Calculated properties

[DD-r2SCANH] zinc blende beryllium oxide, ε_biax = +3% in the (001) plane, all other strains zero: calculated smallest direct gap = 10.66 eV; vs experiment: unstrained BeO (P63mc): band gap 10.6 eV
[HSE06] NaLi3B2F10 (space group C2/m), +1% biaxial strain in the (001) plane: calculated smallest direct gap = 9.570 eV, energy relative to the unstrained cell = 0.607 meV/atom, mean in-plane stress, positive in tension = 0.876 GPa
[QSGW] nitrogen (space group P-1, triclinic), at 2 GPa: calculated smallest direct gap = 13.76 eV; vs experiment: N2 (Pa-3): optical gap 8.5 eV (film, 6 K, VUV absorption)
[mBEEF] Ca4As2BrI (space group R-3m, rhombohedral): calculated smallest direct gap = 2.416 eV
[revM06] InGa2As3 (space group Cmc2_1, orthorhombic): calculated smallest direct gap = 2.218 eV
[HSE06] Ga4Al3NP6 (space group R3m, rhombohedral): calculated smallest direct gap = 1.166 eV, hole mass (harmonic mean over directions) = 0.304 m_e
[RS-DDH] MgZn2Te3 (space group P3m1, trigonal): calculated smallest direct gap = 2.304 eV
[GW (G0W0 from LDA)] rock salt sodium chloride, biaxial ε∥ = +2.4%, (110) plane: calculated smallest direct gap = 7.887 eV; vs experiment: unstrained NaCl (Fm-3m): band gap 8.72 eV (from Wannier series limit, n=1 and 2 lines, optical exciton series)
[CAM-B3LYP] alpha-SnS (space group Pnma), -2.25% biaxial strain in the (001) plane, other dimensions held: calculated smallest direct gap = 4.045 eV; vs experiment: unstrained SnS (orthorhombic, Pnma): smallest direct gap 1.3 eV
[PBE0] Sr3VPO8 (space group R3m), at 5 GPa: calculated smallest direct gap = 6.582 eV
[DD-PBE0+SOC] AlGeO3 (space group P-31m): calculated smallest direct gap = 6.248 eV
[LDA] Cu2HgZrSe2Te2 (space group Fmm2), +2% biaxial strain in the (100) plane, other dimensions held: calculated smallest direct gap = 0.376 eV
[HSE06] La2Br4ICl (space group Amm2, orthorhombic): calculated smallest direct gap = 3.428 eV
[SOGGA11-X] Al2Se5 (space group I4/m, tetragonal): calculated smallest direct gap = 4.111 eV
[evGW0@r2SCAN] CaC2-type barium peroxide, biaxial ε∥ = -4.5%, (110) plane: calculated smallest direct gap = 4.086 eV
[HSE06+D3(BJ)] Tl2Ga2S3Te (space group P3m1, trigonal): calculated smallest direct gap = 0.659 eV, hole mass (harmonic mean over directions) = 0.220 m_e
[M06-SX] CdI2-type nickel dioxide, +1.6% [1-100] uniaxial strain, lateral dimensions fixed: calculated smallest direct gap = 3.223 eV
[DSH] 3R-WS2 (space group R3m), +3.6% uniaxial strain along [11-20]: calculated smallest direct gap = 2.157 eV; vs experiment: unstrained WS2 (3R, R3m): smallest direct gap 2.06 eV (77 K, A exciton transition energy, exciton binding not added)
[DD-RSH-CAM] zinc metavanadate (space group C2, monoclinic) (remark: doubtful: this method may have relaxed the cell to another structure than the given one): calculated smallest direct gap = 5.611 eV; vs experiment: ZnV2O6 (C2/m): smallest direct gap 2.6 eV (powder, diffuse reflectance)
[HSE06+D3(BJ)] Lu2PbI2 (space group R-3m), -1.5% biaxial strain in the (0001) plane: calculated smallest direct gap = 0.910 eV, energy relative to the unstrained cell = 3.850 meV/atom, mean in-plane stress, positive in tension = -1.229 GPa
[HSEsol] magnesium oxide (space group R3m, rhombohedral): calculated smallest direct gap = 5.224 eV; vs experiment: MgO (magnesia, Fm-3m): band gap 7.8 eV
[DD-r2SCANH] Al3P2As (space group Imm2), +0.8% biaxial strain in the (001) plane: calculated smallest direct gap = 2.515 eV
[AM05] CuZn2GaTe4 (space group I-42m, tetragonal): calculated smallest direct gap = 0.715 eV
[WC] alpha-silver gallium oxide: calculated smallest direct gap = 1.692 eV; vs experiment: AgGaO2 (β, cristobalite structure, Pna21): band gap 2.18 eV
[HSE06] Y2InGaN4 (space group Amm2, orthorhombic): calculated smallest direct gap = 2.253 eV
[HSE06] Sc2InGaO6 (space group P-3m1, trigonal), -3% [0001] uniaxial strain, lateral dimensions fixed: calculated smallest direct gap = 3.861 eV, energy relative to the unstrained cell = 10.38 meV/atom, uniaxial stress, positive in tension = -8.880 GPa
[LDA] Ba6ZrTe3Se5 (space group Fmm2): calculated smallest direct gap = 1.416 eV
[HSE06] thorium nitride fluoride (space group R-3m, rhombohedral): calculated smallest direct gap = 3.273 eV; vs experiment: band gap 3.0 eV (approximate experimental value)
[OFR2] 2H delafossite silver aluminate, +0.75% strain applied along the [1-100] axis: calculated smallest direct gap = 2.684 eV
[HSE06] MgHgSn2As3P (space group P1, triclinic): calculated smallest direct gap = 0.627 eV
[HSE06] AlSiTe (space group R-3m): calculated smallest direct gap = 1.890 eV
[HSE06] Ga3BN2P2 (space group P-4m2, tetragonal), same cell size and shape as Al3BN2P2: calculated smallest direct gap = 1.165 eV